According to AM05, a neutral platinum vacancy defect in a sheet of Pt₃NiO₈ (supercell size: 36 atoms) has a largest local spin magnetic moment μ_spin of 0.216 μB. At the HSE06 level, rhombohedral V₃FeGaSe₈ (space group R3m, no. 160) shows a largest local spin magnetic moment μ_spin of 3.167 μB. In experiments on Sr3NiIrO6 (R-3c), the ordered moment is 1.5 μB (rhombohedral chain structure (K4CdCl6-type), for Ni, 2 K, neutron powder diffraction). At the r2SCAN+rVV10 level, rhombohedral Sr₃NiIrO₆ (space group R-3c, no. 167) shows a largest local spin magnetic moment μ_spin of 1.657 μB. According to PBEsol, Re substituting for Al (4-fold site) in θ-Al2O3 (space group C2/m) (12.5% Re) (remark: doubtful: two programs disagree under PBEsol) has a largest local spin magnetic moment μ_spin of 1.069 μB. At the r²SCAN level, orthorhombic Co₂Cu₅(100) (space group Immm, no. 71) (film 6.1 angstroms in thickness) shows a largest local spin magnetic moment μ_spin of 2.038 μB. At the r²SCAN level, rhombohedral Ag₂PbMnCl₆ (space group R-3, no. 148) shows a largest local spin magnetic moment μ_spin of 4.569 μB. According to LDA, an atomically thin sheet of HMnCl₃ has a largest local spin magnetic moment μ_spin of 4.786 μB. At the r²SCAN level, AgFeS2O8 (space group C2/m) (remark: not the ground state) shows a largest local spin magnetic moment μ_spin of 4.078 μB.